Formula & Symmetry & System & Functional & Remark & Result & lab value \\
\hline
cubic BAs & F-43m & +1% (110) biaxial strain & GFN1-xTB (tight binding) & without LO-TO splitting & maximum zone-center phonon frequency (no LO-TO splitting) 695 1/cm & unstrained BAs (zinc blende, F-43m): highest zone-centre phonon = 697.7 cm⁻¹ (single crystal, Raman spectroscopy) \\
Lu2BaO4 & Fd-3m & in the BaY2O4 lattice & r²SCAN+D3(BJ)-ATM & - & calculated smallest direct gap 3.586 eV & - \\
alpha-AuTi & - & - & HSE12 & - & volume per atom 16.6 Å³/atom & AuTi (Pm-3m): volume = 17.23 Å³/atom (diffraction) \\
ZrMgN2 & R-3m & -1% (0001) biaxial strain & r²SCAN & - & calculated band gap 1.35 eV & - \\
GeIBr & C2/m & - & r²SCAN+rVV10 & - & calculated band gap 2.28 eV & - \\
ScYC & P2/m & +1.6% axial strain in the [010] direction & SCAN & - & calculated band gap 0.00 eV & - \\
TiIn3 & I4/mmm & - & GGA-PBEsol & without LO-TO splitting & maximum zone-center phonon frequency (no LO-TO splitting) 196 1/cm & - \\
Fe4RuTa & F-43m & - & AM05 & doubtful: it includes the strain energy of another functional's geometry & formation energy from the elements -0.14 eV per atom & - \\
Al2PtCo2La & Cccm & - & PET-OMat-S (machine-learned potential) & - & Debye temperature from elastic constants 365.8 K & - \\
LiRuF6 & P312 & +1.2% biaxial strain in the (0001) plane & DFT-LDA & - & largest on-site spin moment 1.484 μB & - \\
Zn2SnK2Te4 & C2/m & - & SCAN+rVV10 & - & hole conductivity effective mass (directional harmonic mean) 0.509 m₀ & - \\
Ni2SrBaO6 & Fm-3m & - & GGA-PBEsol & doubtful & formation energy from the elements -1.56 eV per atom & - \\
MgCd2ZnSe4 & Pm & - & GGA-PBEsol & - & formation energy from the elements -0.74 eV per atom & - \\
FeF4 & Cmmm & +1.5% axial strain in the [100] direction & r²SCAN & not the ground state & largest on-site spin moment 3.191 μB & - \\
HfIrCu2 & P4/mmm & - & PET-OMAD-S (machine-learned potential) & - & formation energy from the elements -0.37 eV per atom & - \\
Ti3La4O12 & R-3 & +0.75% (0001) biaxial strain & r²SCAN & - & strain energy 1.489 meV per atom; average in-plane stress (tensile positive) 2.565 GPa & - \\
Be4S3O & P-43m & - & r²SCAN+D4 & - & volume per atom 12.1 Å³/atom & - \\
CdZr3Rh2 & Fmmm & in the Rh2CdIn3 lattice & HSE & - & DOS near EF (about ±0.2 eV) 0.692 states/eV per atom & - \\
HfTiTe4 & I-4m2 & - & MACE-MPA-0 (machine-learned potential) & - & highest zone-center phonon frequency of the computed cell 144.3 1/cm & - \\
Mo2Ti2S5Te3 & P3m1 & - & DFT-LDA & doubtful: it includes the strain energy of another functional's geometry & formation energy from the elements -0.94 eV per atom & - \\
B1 YP & - & - & r²SCAN & - & Voigt–Reuss–Hill shear modulus 64.42 GPa; Hill Young's modulus EH 156.0 GPa; stiffness matrix element C11 207.1 GPa; stiffness matrix element C12 31.45 GPa; stiffness matrix element C44 52.25 GPa; highest zone-center phonon frequency of the computed cell 286.5 1/cm & - \\
Zr3Sb2O3 & Cmcm & - & GGA-PBEsol & - & volume per atom 20.3 Å³/atom & - \\
InZr2S & R3m & - & BLYP & - & volume per atom 22.1 Å³/atom & - \\
GaCa3O & Pm-3m & - & DFT-LDA & - & DOS near EF (about ±0.2 eV) 0.788 states/eV per atom & - \\